1. CaMgGe (space group F-43m): DFT-PBE length of lattice vector a 6.793 angstrom, density 2.903 g/cm3, mean NN distance 2.941 angstrom, mean bond length at the Mg site for 4-fold coordination 2.941 angstrom
2. TiNbSi4 (space group F222), (110)-oriented surface, 6.2 Å thick: DFT-PBEsol workfunction 4.23 eV
3. Fe3Co4In (space group Pmmm): DFT-PBE magnetic moment per atom 1.79 μB per atom
4. 2H beta-gallium monoselenide, ultrathin sheet, 1 monolayer: PBE+D3(BJ) computed bandgap 2.06 eV [expt.: GaSe (P63/mmc): band gap 3.0 eV (film, doped, 2 layers, 77 K, scanning tunnelling spectroscopy)]
5. ferroelectric orthorhombic zirconium(IV) oxide: SevenNet-0 (machine-learned potential) atomic volume 11.8 Å^3/atom [expt.: volume 11.28 Å³/atom (diffraction)]
6. Hf3Zr2N5 (space group R-3m), O_N center (site 1 of 3), x_O = 20%: DFT-PBE density of states within about 0.4 eV of the Fermi energy 0.343 states/eV per atom
7. hafnium titanate (HfTiO4) (space group I-4m2), (100)-oriented surface, 9.7 Å thick: DFT-PBEsol mean NN distance 1.921 angstrom, film thickness (nucleus to nucleus) 8.715 angstrom, minimum nearest-neighbour distance 1.751 angstrom
8. ε-iron monosilicide: DFT-HSE06 computed lowest direct bandgap 1.525 eV [expt.: smallest direct gap 0.07 eV (cubic FeSi (B20), single crystal, 7 K, spectroscopic ellipsometry)]
9. Fe, (111) film, about 7 Å thick: DFT-PBEsol length of lattice vector a 3.942 angstrom, mean NN distance 2.334 angstrom, vertical distance between the top and bottom atoms 6.191 angstrom
10. Cu2MnSn (space group Ama2), (100)-oriented surface, 8.5 Å thick: DFT-PBE (remark: not the ground state; doubtful: it includes the strain energy of another functional's geometry) surface energy γ 0.98 J m-2
11. PdPtTe2Se2 (space group P3m1), neutral Pt vacancy, 24-atom cell, from the pure elements: PET-MAD-S 1.6 (machine-learned potential) energy of formation 2.04 eV
12. antimony sulphoiodide (SbSI) (space group Pnma), Sn_Sb center, 1-in-8 replacement: PBE+D3(BJ) length of lattice vector a 8.444 angstrom, b-axis lattice constant 4.033 angstrom, c-axis length 10.16 angstrom, average of the 3 shortest interatomic distances from the doping site 2.669 angstrom, volumetric strain based on volume per atom 0.037 %